CsHF2 (I4/mcm): calculated and measured properties

Lattice constant c. Calculations give 7.514 Å with DFT (LDA). Experiment gives 7.84 Å (α, 313 K).

Density. Calculations give 4.333 g/cm³ with DFT (LDA). Experiment gives 3.86 g/cm³ (tetragonal, 298 K).

Lattice constant a. Calculations give 5.922 Å with DFT (LDA). Experiment gives 6.14 Å (α, 313 K).

Formation energy. Calculations give -2.522 eV/atom with PBE+D3, -2.273 eV/atom with SevenNet-0 (machine-learned potential) and -2.518 eV/atom with DFT (LDA). Measurements give -923.9 kJ/mol, or -2.394 eV/atom (formation enthalpy, 298.15 K, evaluated thermochemical table) and -903.9 kJ/mol, or -2.342 eV/atom (formation enthalpy, 298.15 K).